Computed values

| compound | space group | observed | theory | bulk modulus [GPa] |
|---|---|---|---|---|
| MgInGaSe4 | I-4 | - | r2SCAN+rVV10 | 36 |
| Fe₂AlB₂ | P4/mbm | Fe2AlB2 (Cmmm): bulk modulus = 162.4 GPa (298 K, mechanical resonance) | r²SCAN | 256 |
| K₃Mn₄F₁₂ | Im3̄m | - | r2SCAN+U | 80 |
| NiPt₃B₂ | Pm | - | r²SCAN | 218 |
| PtTi₃N₂ | P6₃/mmc | - | r²SCAN | 246 |
| Ba2MgAgAu | P4/nmm | - | r²SCAN | 25 |
| SrAgAl | P2₁/c | - | r²SCAN | 42 |
| La₅CoBi₂ | Pbam | - | r2SCAN+rVV10 | 48 |
| Mn₂MoSe₄ | P1 | - | r²SCAN | 32 |
| Sr₃CuFe₂O₉ | P3̄m1 | - | r2SCAN+U | 154 |
| NaMnZr₂F₁₁ | C2/m | - | r2SCAN+U | 67 |
| CuGaSn | R3̄m | - | r²SCAN | 79 |
| Er₃FeGe₃ | Cmcm | - | r²SCAN | 91 |
| BaPdSn | P213 | - | r²SCAN | 51 |
| Sr3Zn2Sn4 | C2/m | - | r²SCAN | 41 |
| CaLa₂RuO₆ | P2₁/c | - | r²SCAN | 148 |
| ordered Zr₀.₅Ti₁.₅Ge | I4mm | - | r²SCAN | 130 |
| CaRh₄In₃ | P4/mmm | - | r²SCAN | 140 |
| La₅Ga₂Te | I4/mcm | - | r²SCAN | 42 |
| Sr₄RhGa₃ | Pmm2 | - | r²SCAN | 34 |
| NiPdZnIn | F4̄3m | - | r²SCAN | 147 |
| ErRuSi | Pnma | - | r²SCAN | 146 |
| GdH₂Br | R3̄m | - | r2SCAN+rVV10 | 39 |
| HgIn₄Te₃ | P2/c | - | r2SCAN+rVV10 | 40 |